| formula | symmetry | theory | remark | result | measured |
|---|---|---|---|---|---|
| BaNi2Si2 | C2/m | r2SCAN meta-GGA | - | volume 20 Å³/atom | BaNi2Si2 (Cmcm): volume 19.70 Å³/atom (diffraction) |
| wurtzite MgTe | - | DFT (PBEsol) | - | volume 33 Å³/atom | volume 33.00 Å³/atom (diffraction) |
| Hf3ZrCN3 | Pm-3m | DFT (PBEsol) | without LO-TO splitting | highest zone-center phonon frequency 577 cm-1 | - |
| Cd2Hg2ZnSe5 | Cm | SG4 | - | lowest optical phonon at the zone centre (negative if imaginary) 21.74 cm⁻¹ | - |